{"compound": "LaO2", "space_group": "#12", "method": "r2SCAN meta-GGA", "theoretical largest spacing between adjacent energy levels near the Fermi level [eV]": 3.955, "theoretical energy separation between the highest filled and lowest empty states [eV]": 3.955}
{"compound": "HfSeHBr", "system": "neutral vacancy on the Hf sublattice in a sheet, 36-atom cell", "method": "r2SCAN meta-GGA", "theoretical largest spacing between adjacent energy levels near the Fermi level [eV]": 2.239, "theoretical energy separation between the highest filled and lowest empty states [eV]": 0.710}
{"compound": "wurtz-stannite ZnCu2SiS4", "system": "Sc incorporated on the Zn sublattice, 1 in 4", "experiment": "undoped ZnCu2SiS4 (wurtz-stannite, Pmn21): band gap = 2.97 eV (300 K, indirect)", "method": "CAM-B3LYP", "remark": "doubtful", "theoretical largest spacing between adjacent energy levels near the Fermi level [eV]": 3.911}
{"compound": "Ca2SrTeO6", "space_group": "#148", "method": "HSE06 hybrid DFT", "theoretical largest spacing between adjacent energy levels near the Fermi level [eV]": 5.289, "theoretical energy separation between the highest filled and lowest empty states [eV]": 5.289}
{"compound": "alpha-AlAgO2", "system": "Au incorporated on the Ag sublattice, 1 in 7", "experiment": "undoped AlAgO2 (3-layer polytype, R-3m): band gap = 3.2 eV (powder, diffuse reflectance)", "method": "HSE06 hybrid DFT", "theoretical largest spacing between adjacent energy levels near the Fermi level [eV]": 2.693, "theoretical energy separation between the highest filled and lowest empty states [eV]": 2.693}
{"compound": "AgHg2InS4", "space_group": "I-42m", "system": "Zn substituting for Hg, 1 in 8", "method": "r2SCAN0", "theoretical largest spacing between adjacent energy levels near the Fermi level [eV]": 1.821, "theoretical energy separation between the highest filled and lowest empty states [eV]": 1.821}
{"compound": "ScGeTaO6", "space_group": "#102", "system": "Pb incorporated on the Sc sublattice, 1 in 4", "method": "GGA-PBEsol", "theoretical largest spacing between adjacent energy levels near the Fermi level [eV]": 0.876, "theoretical energy separation between the highest filled and lowest empty states [eV]": 0.000}
{"compound": "AlIn6Sb7", "space_group": "#146", "system": "neutral vacancy on the Sb sublattice (site 3 of 3), 42-atom cell", "method": "r2SCAN meta-GGA", "theoretical largest spacing between adjacent energy levels near the Fermi level [eV]": 0.322, "theoretical energy separation between the highest filled and lowest empty states [eV]": 0.000}
{"compound": "rutile MgF2", "space_group": "#136", "system": "O incorporated on the F sublattice, 12.5% O", "experiment": "undoped MgF2 (P42/mnm): band gap = 12.0 eV", "method": "HISS", "theoretical largest spacing between adjacent energy levels near the Fermi level [eV]": 5.647, "theoretical energy separation between the highest filled and lowest empty states [eV]": 5.647, "total spin moment per cell [μ_B]": 1, "maximum atom-resolved spin moment [μ_B]": 0.815}
{"compound": "InMn2GaO6", "space_group": "R3", "system": "Cl substituting for O (3-fold site), 1 in 24", "method": "HSE06 hybrid DFT", "theoretical largest spacing between adjacent energy levels near the Fermi level [eV]": 1.405, "theoretical energy separation between the highest filled and lowest empty states [eV]": 1.405, "total spin moment per cell [μ_B]": 33, "maximum atom-resolved spin moment [μ_B]": 4.321}
{"compound": "Hg10SSeTe8", "space_group": "P1", "system": "neutral O interstitial, 40-atom cell", "method": "HSE06 hybrid DFT", "theoretical largest spacing between adjacent energy levels near the Fermi level [eV]": 0.226, "theoretical energy separation between the highest filled and lowest empty states [eV]": 0.226}
{"compound": "Al2ScYN4", "space_group": "#160", "system": "Pb incorporated on the Y sublattice, 1 in 4", "method": "DD-PBE0", "remark": "doubtful: the moment doesn't fit the electron count, so bands are partly filled on this k-mesh", "theoretical largest spacing between adjacent energy levels near the Fermi level [eV]": 0.401, "theoretical energy separation between the highest filled and lowest empty states [eV]": 0.000, "total spin moment per cell [μ_B]": 0.750, "maximum atom-resolved spin moment [μ_B]": 0.127}